With r2SCAN, we obtain for the Au-Ag-Sn compound AuAgSn3 (space group C2, monoclinic) a cell length a of 11.77 Å, a lattice parameter b of 6.435 Å, a unit cell dimension c of 6.301 Å, a crystallographic density Dx of 9.222 g/cm³, a mean nearest-neighbour distance of 2.825 Å and an angle between the a and c axes of the conventional cell of 94.10 degrees.
With PBE, we obtain for the indium aluminum antimonide In4AlSb5 (space group Imm2, orthorhombic) (remark: doubtful: so small a gap may close between the k-points) a calculated energy gap of 0.03 eV.
With PBE, we obtain for cesium lead fluoride (space group I4/mcm, tetragonal) a volume of 23.1 Å3/atom. When CsPbF3 (Pm-3m) is measured, the volume is 22.12 Å³/atom (diffraction).
Calculations on γ-copper(I) chloride (+2% uniaxial strain along [001], other dimensions held) with RPBE (remark: without LO-TO splitting) yield a top zone-centre optical mode of 94 cm⁻¹. In experiments on unstrained CuCl (F-43m), the highest zone-centre phonon is 166 cm⁻¹ (4.2 K, inelastic neutron scattering).
With MACE-MPA-0 (machine-learned potential), we obtain for the calcium lead oxide CaPbO2 (space group Pmma, orthorhombic) a Hill shear modulus of 23.93 GPa, a Young's modulus E in the Hill approximation of 61.43 GPa, a Poisson's ratio from the Hill-averaged bulk and shear moduli of 0.283, a vL (polycrystal) of 3.420 km/s, a transverse elastic wave velocity in the polycrystal of 1.880 km/s and an elastic Debye temperature θD of 242.1 K.
With PBEsol, we obtain for the indium scandium oxide InSc3O6 (space group R3, rhombohedral) a volume of 11.9 Å3/atom.
With PBE, we obtain for CsTlP2S6 (space group Imm2, orthorhombic) (remark: doubtful: it includes the strain energy of another functional's geometry) an enthalpy of formation of -0.51 eV atom⁻¹.
With PBEsol, we obtain for manganese niobate (space group P42/mnm, tetragonal) a cell length a of 4.736 Å, a unit cell dimension c of 9.212 Å, a crystallographic density Dx of 5.413 g/cm³, a mean nearest-neighbour distance of 1.996 Å, a shortest O–neighbor distance in the first coordination shell of 1.984 Å and a longest O–neighbour distance in the first coordination sphere of 2.121 Å. Measurements on MnNb2O6 (columbite, Pbcn) find a density of 5.316 g/cm³ (X-ray density).
With rev-vdW-DF2, we obtain for TiWO5 (space group Pmc21) a cell length a of 3.390 Å, a lattice parameter b of 11.64 Å, a unit cell dimension c of 5.347 Å, a crystallographic density Dx of 4.904 g/cm³ and a mean nearest-neighbour distance of 1.804 Å.
With PBEsol, we obtain for infinite-layer CaCoO2 (space group P4/mmm, tetragonal) (remark: doubtful) a net magnetic moment μ of 0.49 μB per atom.
Calculations on the titanium niobium nitride TiNb3N2 (space group Imm2, orthorhombic) with PET-OMat-S (machine-learned potential) yield a lowest zone-center optical phonon frequency (negative if imaginary) of 138.8 cm⁻¹.
With MACE-MPA-0 (machine-learned potential), we obtain for the copper zinc oxide CuZnO2 (space group Cm, monoclinic) a Hill shear modulus of 22.69 GPa and a Young's modulus E in the Hill approximation of 64.04 GPa.
With PET-MAD-S 1.6 (machine-learned potential), we obtain for CdZnPt2F12 (space group P-1) a volume of 12.9 Å3/atom.
With HSE06, we obtain for HfSi2O6 (space group C222, orthorhombic) a calculated direct band gap of 6.902 eV.
With LDA, we obtain for BaBiO2Cl (space group Cmcm, orthorhombic) (+1% biaxial strain in the (001) plane) (remark: without LO-TO splitting) a top zone-centre optical mode of 560 cm⁻¹.
With GLLB-SC, we obtain for Tl2SnCl6 (space group Fm-3m) a calculated direct band gap of 4.567 eV.
Calculations on CoRuNi (space group P3m1) with MACE-MPA-0 (machine-learned potential) yield a volume of 12.2 Å3/atom.
With LDA, we obtain for hcp Ag (space group P63/mmc) (started as hcp) a D(E) averaged from about 0.2 eV below to about 0.2 eV above EF of 0.275 states/eV per atom, an average band velocity magnitude at EF of 13.52 10⁵ m/s, a Hill shear modulus of 39.21 GPa, a Young's modulus E in the Hill approximation of 107.2 GPa, a ΔE vs. FCC of 4.72 meV/atom and a Poisson's ratio from the Hill-averaged bulk and shear moduli of 0.367. In experiments on Ag (Fm-3m), the shear modulus is 28.6 GPa, the Young's modulus is 78 GPa (approximate) and the Poisson's ratio is 0.367 (isotropic).
Calculations on the platinum nickel silicide PtNi3Si4 (space group R3, rhombohedral) with PBE yield a D(E) averaged from about 0.2 eV below to about 0.2 eV above EF of 0.389 states/eV per atom.
With PBE, we obtain for SnO2 (space group P42/mnm) (on the lattice of PbO2) a Hill shear modulus of 53.52 GPa, a Young's modulus E in the Hill approximation of 123.4 GPa, an elastic stiffness constant C11 of 89.23 GPa, an elastic stiffness constant C12 of 15.36 GPa, an elastic stiffness constant C13 of 49.96 GPa and an elastic stiffness constant C33 of 187.5 GPa. Experiment gives unstrained SnO2 (rutile, P42/mnm) a shear modulus of 101.67 GPa (298 K, Hill average from single-crystal constants, ultrasonic pulse).
With PBE, we obtain for AgAuMn2As2 (space group P-4m2) a calculated energy gap of 0.00 eV.
Calculations on indium suboxide (space group Pn-3m, cubic) with optB88-vdW yield a D(E) averaged from about 0.2 eV below to about 0.2 eV above EF of 0.642 states/eV per atom.
With EAM (force field), we obtain for the Co-Au-Cu compound CoAu2Cu (space group C2/m, monoclinic) (remark: without LO-TO splitting) a top zone-centre optical mode of 208 cm⁻¹.
With PET-OMAD-S (machine-learned potential), we obtain for the Cu-Ir compound CuIr (space group P-6m2, hexagonal) a Hill shear modulus of 96.60 GPa, a Young's modulus E in the Hill approximation of 256.8 GPa, an elastic stiffness constant C11 of 439.6 GPa, an elastic stiffness constant C12 of 207.7 GPa, an elastic stiffness constant C13 of 147.7 GPa and an elastic stiffness constant C33 of 382.7 GPa.